Calculated properties

| Crystal | Space group | System | Method | Remark | Result | experiment |
|---|---|---|---|---|---|---|
| AgInPCl | P3m1 | +3% biaxial strain in the (10-10) plane | revPBE | - | lowest optical phonon at the zone centre (negative if imaginary) 25.73 cm⁻¹ | - |
| LiMoPO5 | Pnma | - | LDA | - | lattice constant a 7.288 Å; lattice constant b 6.506 Å; lattice constant c 7.258 Å; density 4.128 g/cm³; mean distance to the nearest neighbour 1.680 Å; shortest distance from Mo to its first shell of neighbours 1.885 Å | - |
| cooperite (platinum monosulfide) | - | -1% biaxial strain in the (001) plane | SevenNet-0 (machine-learned potential) | - | lowest optical phonon at the zone centre (negative if imaginary) 68.82 cm⁻¹ | - |
| Si<sub>3</sub>C<sub>2</sub>Ge | Cm | -0.75% biaxial strain in the (001) plane | LDA | - | density of states within about 0.4 eV of the Fermi level 0.144 states/eV per atom | - |
| InCuO | Cmme | at 6 GPa | PBE | doubtful | density of states within about 0.2 eV of the Fermi level 0.142 states/eV per atom | - |
| Ag7Cd | Cmmm | -2% biaxial strain in the (010) plane | PBEsol | - | lattice constant a 5.631 Å; lattice constant b 8.417 Å; lattice constant c 5.650 Å; density 10.76 g/cm³; mean distance to the nearest neighbour 2.810 Å; shortest distance from Ag to its first shell of neighbours 2.805 Å | - |
| defect chalcopyrite CdGa2Se4 | I-4 | +4.5% biaxial strain in the (001) plane | r2SCAN | - | volume 26.9 Å³ per atom | unstrained CdGa2Se4 (I-4): volume 25.28 Å³/atom (diffraction) |
| SnSiO<sub>4</sub> | Cc | -0.5% uniaxial strain along [100] | SevenNet-0 (machine-learned potential) | - | volume 22.0 Å³ per atom | - |